compound; symmetry; system; functional; remark; result; experiment
Li2ZrN2 (lithium zirconium nitride); P-3m1, trigonal; -; MS2; -; volume 10.0 Å^3/atom; -
ordered FeGe0.25Si0.75; R3, rhombohedral; -; GGA-PBEsol; doubtful: the gap is so narrow that the bands may be crossed or inverted; calculated min. direct gap 0.132 eV; -
ordered PbZr0.5Ti0.5O3; Amm2, orthorhombic; -; r²SCAN+rVV10; -; calculated min. direct gap 2.668 eV; -
ordered TaAs1.5P0.5; Cm, monoclinic; uniaxial strain ∥ [001]: -2%; PET-OMat-S (machine-learned potential); -; "energy difference ΔE with respect to the unstrained lattice 3.923 meV/atom; uniaxial stress σ (positive in tension) -3.551 GPa"; -
Ba3V2O7; I4/mmm; -; GGA-PBE; -; "elastic stiffness constant C44 51.25 GPa; largest single-site spin moment (m_max) 0.742 μ_B; Poisson's ratio (Hill) 0.272; longitudinal sound velocity v_l (polycrystalline) 5.561 km s⁻¹; transverse sound velocity v_t of the polycrystalline aggregate 3.110 km s⁻¹; Debye temperature from elastic constants 427.5 K"; -
SrPbTi2O6 (strontium lead titanium oxide); I4mm, tetragonal; -; PET-MAD-S 1.6+D3(BJ) (machine-learned potential); doubtful: it relaxed to a cell whose proportions differ from the given one's by over 8%; volume 12.1 Å^3/atom; -
ordered ScMg0.5Cd0.5AlO4; Pm, monoclinic; lattice parameters set to Sc2MgCdGa2O8 values; GGA-PBE; -; reciprocal of the direction-averaged inverse hole effective mass 1.684 m_0; -
Ge9Si5; R3m; +0.8% biaxial strain in the (0001) plane; GGA-PBEsol; -; "energy difference ΔE with respect to the unstrained lattice 1.579 meV/atom; average in-plane stress (tensile positive) 1.481 GPa"; -
Pb2CuCdO4 (lead copper cadmium oxide); P4/mmm, tetragonal; -; MACE-MPA-0 (machine-learned potential); -; volume 17.0 Å^3/atom; -
AlBAs2; R3m, rhombohedral; lattice parameters set to GaBAs2 values; GGA-PBEsol; -; lowest optical phonon frequency at Γ (imaginary shown as negative) 83.12 cm^-1; -
ordered Hf0.5Ti0.5O2; P21/m, monoclinic; uniaxial strain ∥ [010]: +1.2%; GGA-PBEsol; -; "lattice parameter a 5.604 Å; unit-cell edge length b 3.379 Å; c lattice constant 7.159 Å; calculated density 7.585 g cm⁻³; mean nearest-neighbour (NN) spacing 1.966 Å; shortest Hf–X distance (X in the first shell) 2.029 Å"; unstrained Hf0.5Ti0.5O2 (Pbcn): density 7.21 g/cm³
CaCu5-type LaCo5; -; -; RPBE; -; "electronic density of states near the Fermi level (within about 0.2 eV) 1.645 states/eV per atom; spin polarization P close to the Fermi level -80.17 %; largest single-site spin moment (m_max) 1.510 μ_B"; ordered moment 1.76 μB (for Co, 293 K, time-of-flight neutron powder diffraction)
chalcopyrite magnesium silicon nitride; -; -3.6% biaxial strain parallel to (001), zero out-of-plane strain; r²SCAN; -; lowest optical phonon frequency at Γ (imaginary shown as negative) 329.4 cm^-1; -
intermetallic Fe2CoNi; P4mm, tetragonal; uniaxial strain ∥ [110]: +4.5%; PET-OMat-S (machine-learned potential); -; "energy difference ΔE with respect to the unstrained lattice 17.20 meV/atom; uniaxial stress σ (positive in tension) 10.94 GPa"; -
Cr2MnSbO6; R3, rhombohedral; -; r²SCAN; -; net magnetic moment μ 1.00 μB/atom; -
Ga2TeS; R-3m; -0.5% biaxial strain in the (10-10) plane; r²SCAN; -; volume 21.3 Å^3/atom; -